At the r²SCAN+SOC level, KIrS$_{2}$ (space group R3m) shows a calculated smallest direct gap of 1.566 eV.

When bulk SnS (orthorhombic alpha, Pnma) is measured, the smallest direct gap is 1.5 eV. At the HISS+SOC level, SnS (001) (space group P4/nmm) (11.5 Å slab) shows a calculated smallest direct gap of 1.679 eV.

According to HISS+SOC, hexagonal K$_{3}$Bi (0001) (space group P6$_{3}$/mmc) (5.4 Å slab) has a calculated smallest direct gap of 0.347 eV.

Experimentally, ZrO2 (monoclinic, P21/c) has a smallest direct gap of 5.3 eV (electron energy loss spectroscopy). At the HISS level, orthorhombic-I ZrO$_{2}$ shows a calculated smallest direct gap of 6.437 eV.

At the HSEsol level, an isolated sheet of AsO$_{2}$ (space group Pnma) (2-layer slab) shows a calculated smallest direct gap of 5.312 eV.

According to BEEF-vdW, SrAuBi (110) (space group F$\bar{4}$3m) (7.5 Å slab) has a calculated smallest direct gap of 0.283 eV.

According to LDA, the (010) surface of Pb3CdSSe3 (space group Cm) (8.4 Å film) has a calculated smallest direct gap of 1.449 eV.

Experiment gives bulk In0.5Ga0.5P (alloy, F-43m) a band gap of 1.9 eV (298 K, direct, random alloy (disordered Ga/In)). At the PBEsol level, ordered In$_{0.5}$Ga$_{0.5}$P (010) (space group Pmc2$_{1}$) (13.9 Å slab) shows a calculated smallest direct gap of 1.139 eV.

According to SCAN+rVV10, KPbP (space group P6$_{3}$mc) has a calculated smallest direct gap of 0.721 eV.

At the HLE16 level, Ag$_{2}$SiSe$_{3}$ (100) (space group Cmc2$_{1}$) (12.0 Å slab) shows a calculated smallest direct gap of 1.905 eV.

At the HISS level, Sc$_{2}$InN$_{3}$ (010) (space group C2/c) (4.8 Å slab) shows a calculated smallest direct gap of 0.873 eV.

At the r²SCAN+rVV10 level, RbIO$_{2}$F$_{2}$ (100) (space group Pca2$_{1}$) (4.2 Å slab) shows a calculated smallest direct gap of 4.766 eV.

According to mTASK, SrH$_{4}$N$_{2}$ (110) (space group I4$_{1}$/amd) (5.8 Å slab) (remark: doubtful: the result may have an error that comes from the set-up or the analysis) has a calculated smallest direct gap of 4.180 eV.

According to HSE12, Cs$_{2}$PdBi$_{2}$ (010) (space group Cmcm) (22.7 Å slab) has a calculated smallest direct gap of 1.423 eV.

At the HSEsol+SOC level, Rb$_{2}$TeCl$_{2}$Br$_{4}$ (101) (space group I4/m) (6.1 Å slab) shows a calculated smallest direct gap of 3.065 eV.

According to rev-vdW-DF2, a sheet of TaO2I (space group Cmcm) (1 layer) has a calculated smallest direct gap of 1.081 eV.

At the HISS level, Ti$_{2}$RuNiSb$_{2}$ (110) (space group I$\bar{4}$2d) (4.2 Å slab) shows a calculated smallest direct gap of 0.946 eV.

At the HSE06 level, CsAcS$_{2}$ (space group R3m) shows a calculated smallest direct gap of 3.849 eV.

At the HSE06 level, YH$_{2}$Cl (11$\bar{2}$0) (space group P6/mmm) (11.4 Å slab) shows a calculated smallest direct gap of 2.280 eV.

According to PBEsol, the (110) surface of In2AlAs3 (space group Cmc21) (12.4 Å film) has a calculated smallest direct gap of 1.076 eV.

At the HSE06 level, ZrRhAs (110) (space group F$\bar{4}$3m) (8.5 Å slab) shows a calculated smallest direct gap of 0.593 eV.

At the PBEsol level, MgIn$_{2}$Po$_{4}$ (101) (space group I$\bar{4}$2m) (5.7 Å slab) shows a calculated smallest direct gap of 1.412 eV.

At the HSE03 level, Y$_{2}$NiAs$_{2}$ (11$\bar{2}$0) (space group P6$_{3}$/mmc) (4.0 Å slab) shows a calculated smallest direct gap of 1.073 eV.

At the MS1 level, an isolated sheet of CuAsO$_{2}$ (space group P$\bar{1}$) (3-layer slab) shows a calculated smallest direct gap of 1.467 eV.

Experimentally, CsSnCl3 (P21/c) has an optical gap of 3.33 eV (at room temperature, by UV-visible absorption spectroscopy, on a powder). At the LDA level, monoclinic CsSnCl$_{3}$ (001) (space group P2$_{1}$/c) (15.3 Å slab) shows a calculated smallest direct gap of 2.586 eV.

According to HSEsol, AuInTe$_{2}$ (001) (space group I$\bar{4}$2m) (20.7 Å slab) has a calculated smallest direct gap of 1.994 eV.

At the HSE03 level, a (110)-oriented slab of SnSe (with a thickness of about 8 Å) shows a calculated smallest direct gap of 1.011 eV.

According to HSE12, SrInAlTe$_{4}$ (space group P4/nbm) has a calculated smallest direct gap of 2.017 eV.

According to HSE06, InAl$_{3}$N$_{2}$As$_{2}$ (11$\bar{2}$0) (space group P3m1) (7.3 Å slab) has a calculated smallest direct gap of 1.260 eV.

According to HSE06, InBiS$_{2}$ (010) (space group C2/m) (5.6 Å slab) has a calculated smallest direct gap of 1.274 eV.

Measurements on bulk ZnTe (cubic, F-43m) find a band gap of 2.26 eV (300 K). According to HSEsol, ZnTe (010) (space group Pmmn) (6.6 Å slab) has a calculated smallest direct gap of 2.515 eV.

At the LDA level, NaLuSe$_{2}$ (11$\bar{2}$0) (space group R$\bar{3}$m) (10.0 Å slab) shows a calculated smallest direct gap of 1.594 eV.